Calculated properties

When Ti (Fm-3m) is calculated with LDA, the near-Fermi-level density of states (DOS, window half-width ≈ 0.2 eV) is 1.595 states/eV per atom, the mean carrier speed at the Fermi energy is 3.762 10⁵ m/s, the shear modulus (VRH average) is 34.07 GPa, the E$_{Hill}$ is 93.45 GPa, the C$_{11}$ is 144.6 GPa and the C$_{12}$ is 109.3 GPa. When Ti (hcp, P63/mmc) is measured, the Young's modulus is 110 GPa. When Ti (phase not stated) is measured, the shear modulus is 44 GPa (listed as C44 of isotropic polycrystal). We ran GGA-PBEsol on BaCuPbO$_4$ (I4mm, #107) (+0.75% biaxial strain in the (100) plane) (remark: doubtful) and found that its mean in-plane stress (negative in compression) is 1.211 GPa. When GeSi$_5$ (P3m1, #156) (-2% uniaxial strain along [0001]) is calculated with LDA, the CBM effective mass is 0.28 m_e. When full-Heusler FeCo$_2$In (+3% biaxial strain in the (001) plane) is calculated with r²SCAN, the mean carrier speed at the Fermi energy is 3.947 10⁵ m/s and the highest spin magnetic moment among all atomic sites is 3.007 μB. We ran GFN1-xTB (tight binding) on gamma-copper monochloride (-1.5% biaxial strain in the (110) plane) and found that its calculated band gap E$_g$ is 1.75 eV. Experimentally, unstrained CuCl (F-43m) has a band gap of 3.3 eV (approximate). When a sheet of ScFeCl6 (-1% biaxial strain in its plane) is calculated with PW91 (remark: doubtful), the CBM effective mass is 3.14 m_e. When vacancy-ordered double perovskite Rb2PtBr6 (Fm-3m) is calculated with GLLB-SC, the calculated direct gap E$_g$,dir is 2.398 eV. We ran GGA-PBEsol on HgGeO3 (C2/m) and found that its calculated band gap E$_g$ is 0.00 eV. We ran rev-vdW-DF2 on Sn$_{11}$Si (Cm, #8) (remark: doubtful: it includes the strain energy of another functional's geometry) and found that its E$_f$ is 0.04 eV atom⁻¹. We ran PET-OMat-S (machine-learned potential) on perovskite-type rubidium niobate (Amm2, #38) (+1.2% uniaxial strain along [001]) and found that its volume is 14.9 Å^3/atom. When unstrained RbNbO3 (Amm2) is measured, the volume is 13.63 Å³/atom (300 K, diffraction). We ran rev-vdW-DF2 on WSTe (Pm, #6) and found that its volume is 21.9 Å^3/atom. When antiperovskite Mn$_3$GaC (Pm-3m, #221) is calculated with SevenNet-l3i5 (machine-learned potential), the E$_f$ is -0.17 eV atom⁻¹.